r2SCAN+U gives monoclinic NaCuO2 (sodium cuprate(III)) in C2/m, No. 12 (temperature: 300) a r2SCAN+U Boltzmann-transport lattice thermal conductivity κ_l along the highest-κ direction at 300 K of 39.99 W/m·K, a directionally averaged isotopically pure lattice thermal conductivity κ_lat at 300 K from the Boltzmann transport equation with r²SCAN+U of 18.69 W/m·K, a r2SCAN+U BTE 4ph share of heat-carrying phonon scattering at T = 300 K of 13.6 %, a Λ_50 (r2SCAN+U phonon BTE, 300 K) of 24.7 nm, a lattice thermal conductivity along the a axis at 300 K from the Boltzmann transport equation with r2SCAN+U of 6.27 W/m·K and a b-axis lattice thermal conductivity κ_l at T = 300 K from Boltzmann transport theory at the r²SCAN+U level of 39.99 W/m·K.
r2SCAN+U gives MgNiO2 in P4/mmm (temperature: 300, grain: 20) (remark: without scattering by spins) a r2SCAN+U Boltzmann-transport lattice thermal conductivity κ_l along the highest-κ direction at 300 K of 46.89 W/m·K, a directionally averaged isotopically pure lattice thermal conductivity κ_lat at 300 K from the Boltzmann transport equation with r²SCAN+U of 48.12 W/m·K, a lattice thermal conductivity along the a axis at 300 K from the Boltzmann transport equation with r2SCAN+U of 46.89 W/m·K, a b-axis lattice thermal conductivity κ_l at T = 300 K from Boltzmann transport theory at the r²SCAN+U level of 46.89 W/m·K and a c-axis lattice thermal conductivity at 300 K from the Boltzmann transport equation with r2SCAN+U of 42.72 W/m·K.
r2SCAN+U predicts that rhombohedral AgCu3O2 in R-3m, No. 166 (temperature: 300) has a r2SCAN+U Boltzmann-transport lattice thermal conductivity κ_l along the highest-κ direction at 300 K of 3.20 W/m·K, a directionally averaged isotopically pure lattice thermal conductivity κ_lat at 300 K from the Boltzmann transport equation with r²SCAN+U of 2.48 W/m·K, a r2SCAN+U BTE 4ph share of heat-carrying phonon scattering at T = 300 K of 21.4 %, a Λ_50 (r2SCAN+U phonon BTE, 300 K) of 5.2 nm, a lattice thermal conductivity along the a axis at 300 K from the Boltzmann transport equation with r2SCAN+U of 2.10 W/m·K and a b-axis lattice thermal conductivity κ_l at T = 300 K from Boltzmann transport theory at the r²SCAN+U level of 2.10 W/m·K.
r2SCAN+U gives Ni3B7O13I in R3c (temperature: 300) (remark: without scattering by spins) a r2SCAN+U Boltzmann-transport lattice thermal conductivity κ_l along the highest-κ direction at 300 K of 7.90 W/m·K, a directionally averaged isotopically pure lattice thermal conductivity κ_lat at 300 K from the Boltzmann transport equation with r²SCAN+U of 7.46 W/m·K, a lattice thermal conductivity along the a axis at 300 K from the Boltzmann transport equation with r2SCAN+U of 6.89 W/m·K, a b-axis lattice thermal conductivity κ_l at T = 300 K from Boltzmann transport theory at the r²SCAN+U level of 6.89 W/m·K and a c-axis lattice thermal conductivity at 300 K from the Boltzmann transport equation with r2SCAN+U of 7.90 W/m·K.
r2SCAN+U gives Rb3CuO3 in P21/c (temperature: 300) a r2SCAN+U Boltzmann-transport lattice thermal conductivity κ_l along the highest-κ direction at 300 K of 1.01 W/m·K, a directionally averaged isotopically pure lattice thermal conductivity κ_lat at 300 K from the Boltzmann transport equation with r²SCAN+U of 0.85 W/m·K, a r2SCAN+U BTE 4ph share of heat-carrying phonon scattering at T = 300 K of 15.0 %, a Λ_50 (r2SCAN+U phonon BTE, 300 K) of 7.5 nm, a lattice thermal conductivity along the a axis at 300 K from the Boltzmann transport equation with r2SCAN+U of 0.82 W/m·K and a b-axis lattice thermal conductivity κ_l at T = 300 K from Boltzmann transport theory at the r²SCAN+U level of 0.91 W/m·K.
r2SCAN+U predicts that orthorhombic BaCu2O4 in Fmmm, No. 69 (temperature: 300) has a r2SCAN+U Boltzmann-transport lattice thermal conductivity κ_l along the highest-κ direction at 300 K of 31.14 W/m·K, a directionally averaged isotopically pure lattice thermal conductivity κ_lat at 300 K from the Boltzmann transport equation with r²SCAN+U of 13.96 W/m·K, a r2SCAN+U BTE 4ph share of heat-carrying phonon scattering at T = 300 K of 11.2 %, a Λ_50 (r2SCAN+U phonon BTE, 300 K) of 17.7 nm, a lattice thermal conductivity along the a axis at 300 K from the Boltzmann transport equation with r2SCAN+U of 5.97 W/m·K and a b-axis lattice thermal conductivity κ_l at T = 300 K from Boltzmann transport theory at the r²SCAN+U level of 31.14 W/m·K.
r2SCAN+U predicts that orthorhombic CuPd3O4 in Pmna, No. 53 (temperature: 300) (remark: without scattering by spins) has a r2SCAN+U Boltzmann-transport lattice thermal conductivity κ_l along the highest-κ direction at 300 K of 59.36 W/m·K, a directionally averaged isotopically pure lattice thermal conductivity κ_lat at 300 K from the Boltzmann transport equation with r²SCAN+U of 61.63 W/m·K, a lattice thermal conductivity along the a axis at 300 K from the Boltzmann transport equation with r2SCAN+U of 59.36 W/m·K, a b-axis lattice thermal conductivity κ_l at T = 300 K from Boltzmann transport theory at the r²SCAN+U level of 51.18 W/m·K and a c-axis lattice thermal conductivity at 300 K from the Boltzmann transport equation with r2SCAN+U of 58.91 W/m·K.
r2SCAN+U predicts that orthorhombic MgFeAlO4 in Imma, No. 74 (temperature: 300) (remark: without scattering by spins) has a r2SCAN+U Boltzmann-transport lattice thermal conductivity κ_l along the highest-κ direction at 300 K of 33.17 W/m·K, a directionally averaged isotopically pure lattice thermal conductivity κ_lat at 300 K from the Boltzmann transport equation with r²SCAN+U of 32.33 W/m·K, a lattice thermal conductivity along the a axis at 300 K from the Boltzmann transport equation with r2SCAN+U of 31.35 W/m·K, a b-axis lattice thermal conductivity κ_l at T = 300 K from Boltzmann transport theory at the r²SCAN+U level of 31.21 W/m·K and a c-axis lattice thermal conductivity at 300 K from the Boltzmann transport equation with r2SCAN+U of 33.17 W/m·K.
r2SCAN+U predicts that monoclinic Na3AgCu4O8 in C2/m, No. 12 (temperature: 300) has a r2SCAN+U Boltzmann-transport lattice thermal conductivity κ_l along the highest-κ direction at 300 K of 23.95 W/m·K, a directionally averaged isotopically pure lattice thermal conductivity κ_lat at 300 K from the Boltzmann transport equation with r²SCAN+U of 9.72 W/m·K, a r2SCAN+U BTE 4ph share of heat-carrying phonon scattering at T = 300 K of 13.4 %, a Λ_50 (r2SCAN+U phonon BTE, 300 K) of 12.3 nm, a lattice thermal conductivity along the a axis at 300 K from the Boltzmann transport equation with r2SCAN+U of 2.58 W/m·K and a b-axis lattice thermal conductivity κ_l at T = 300 K from Boltzmann transport theory at the r²SCAN+U level of 23.95 W/m·K.
r2SCAN+U gives cubic Tb2Ni2O7 in Fd-3m, No. 227 (temperature: 300, grain: 50) a r2SCAN+U Boltzmann-transport lattice thermal conductivity κ_l along the highest-κ direction at 300 K of 8.76 W/m·K, a directionally averaged isotopically pure lattice thermal conductivity κ_lat at 300 K from the Boltzmann transport equation with r²SCAN+U of 8.79 W/m·K, a r2SCAN+U BTE 4ph share of heat-carrying phonon scattering at T = 300 K of 8.2 %, a Λ_50 (r2SCAN+U phonon BTE, 300 K) of 92.9 nm, a lattice thermal conductivity along the a axis at 300 K from the Boltzmann transport equation with r2SCAN+U of 8.76 W/m·K and a b-axis lattice thermal conductivity κ_l at T = 300 K from Boltzmann transport theory at the r²SCAN+U level of 8.76 W/m·K.
r2SCAN+U predicts that tetragonal CrGeMoO6 in P4_2nm, No. 102 (temperature: 300) (remark: without scattering by spins) has a r2SCAN+U Boltzmann-transport lattice thermal conductivity κ_l along the highest-κ direction at 300 K of 25.75 W/m·K, a directionally averaged isotopically pure lattice thermal conductivity κ_lat at 300 K from the Boltzmann transport equation with r²SCAN+U of 25.65 W/m·K, a lattice thermal conductivity along the a axis at 300 K from the Boltzmann transport equation with r2SCAN+U of 24.41 W/m·K, a b-axis lattice thermal conductivity κ_l at T = 300 K from Boltzmann transport theory at the r²SCAN+U level of 24.41 W/m·K and a c-axis lattice thermal conductivity at 300 K from the Boltzmann transport equation with r2SCAN+U of 25.75 W/m·K.
r2SCAN+U gives orthorhombic La2Co2O5 in Pnma, No. 62 (temperature: 300) (remark: without scattering by spins) a r2SCAN+U Boltzmann-transport lattice thermal conductivity κ_l along the highest-κ direction at 300 K of 2.41 W/m·K, a directionally averaged isotopically pure lattice thermal conductivity κ_lat at 300 K from the Boltzmann transport equation with r²SCAN+U of 2.11 W/m·K, a lattice thermal conductivity along the a axis at 300 K from the Boltzmann transport equation with r2SCAN+U of 2.10 W/m·K, a b-axis lattice thermal conductivity κ_l at T = 300 K from Boltzmann transport theory at the r²SCAN+U level of 1.81 W/m·K and a c-axis lattice thermal conductivity at 300 K from the Boltzmann transport equation with r2SCAN+U of 2.41 W/m·K.
r2SCAN+U gives rhombohedral TaV3O6 in R3, No. 146 (temperature: 300, grain: 50) (remark: without scattering by spins) a r2SCAN+U Boltzmann-transport lattice thermal conductivity κ_l along the highest-κ direction at 300 K of 15.47 W/m·K, a directionally averaged isotopically pure lattice thermal conductivity κ_lat at 300 K from the Boltzmann transport equation with r²SCAN+U of 14.41 W/m·K, a lattice thermal conductivity along the a axis at 300 K from the Boltzmann transport equation with r2SCAN+U of 13.88 W/m·K, a b-axis lattice thermal conductivity κ_l at T = 300 K from Boltzmann transport theory at the r²SCAN+U level of 13.88 W/m·K and a c-axis lattice thermal conductivity at 300 K from the Boltzmann transport equation with r2SCAN+U of 15.47 W/m·K.
r2SCAN+U predicts that monoclinic Pt2VO6 in C2/m, No. 12 (temperature: 300, grain: 50) (remark: without scattering by spins) has a r2SCAN+U Boltzmann-transport lattice thermal conductivity κ_l along the highest-κ direction at 300 K of 34.05 W/m·K, a directionally averaged isotopically pure lattice thermal conductivity κ_lat at 300 K from the Boltzmann transport equation with r²SCAN+U of 26.52 W/m·K, a lattice thermal conductivity along the a axis at 300 K from the Boltzmann transport equation with r2SCAN+U of 22.94 W/m·K, a b-axis lattice thermal conductivity κ_l at T = 300 K from Boltzmann transport theory at the r²SCAN+U level of 34.05 W/m·K and a c-axis lattice thermal conductivity at 300 K from the Boltzmann transport equation with r2SCAN+U of 22.34 W/m·K.
r2SCAN+U predicts that CrV(BO3)2 in R-3 (temperature: 300) (remark: without scattering by spins) has a r2SCAN+U Boltzmann-transport lattice thermal conductivity κ_l along the highest-κ direction at 300 K of 41.58 W/m·K, a directionally averaged isotopically pure lattice thermal conductivity κ_lat at 300 K from the Boltzmann transport equation with r²SCAN+U of 40.18 W/m·K, a lattice thermal conductivity along the a axis at 300 K from the Boltzmann transport equation with r2SCAN+U of 41.58 W/m·K, a b-axis lattice thermal conductivity κ_l at T = 300 K from Boltzmann transport theory at the r²SCAN+U level of 41.58 W/m·K and a c-axis lattice thermal conductivity at 300 K from the Boltzmann transport equation with r2SCAN+U of 35.69 W/m·K.
r2SCAN+U predicts that monoclinic FeF4 (iron tetrafluoride) in C2/c, No. 15 (temperature: 300) (remark: without scattering by spins) has a r2SCAN+U Boltzmann-transport lattice thermal conductivity κ_l along the highest-κ direction at 300 K of 2.08 W/m·K, a directionally averaged isotopically pure lattice thermal conductivity κ_lat at 300 K from the Boltzmann transport equation with r²SCAN+U of 1.59 W/m·K, a lattice thermal conductivity along the a axis at 300 K from the Boltzmann transport equation with r2SCAN+U of 2.04 W/m·K, a b-axis lattice thermal conductivity κ_l at T = 300 K from Boltzmann transport theory at the r²SCAN+U level of 0.88 W/m·K and a c-axis lattice thermal conductivity at 300 K from the Boltzmann transport equation with r2SCAN+U of 1.85 W/m·K.
r2SCAN+U gives scheelite-type barium tungstate in I4_1/a, No. 88 (temperature: 300) a r2SCAN+U Boltzmann-transport lattice thermal conductivity κ_l along the highest-κ direction at 300 K of 2.68 W/m·K, a directionally averaged isotopically pure lattice thermal conductivity κ_lat at 300 K from the Boltzmann transport equation with r²SCAN+U of 2.57 W/m·K, a r2SCAN+U BTE 4ph share of heat-carrying phonon scattering at T = 300 K of 8.9 %, a Λ_50 (r2SCAN+U phonon BTE, 300 K) of 20.3 nm, a lattice thermal conductivity along the a axis at 300 K from the Boltzmann transport equation with r2SCAN+U of 2.68 W/m·K and a b-axis lattice thermal conductivity κ_l at T = 300 K from Boltzmann transport theory at the r²SCAN+U level of 2.68 W/m·K. In the lab, it shows a thermal conductivity of 2.32 W/(m K) (in the basal plane, at 323 K, by the laser flash method, on a single crystal).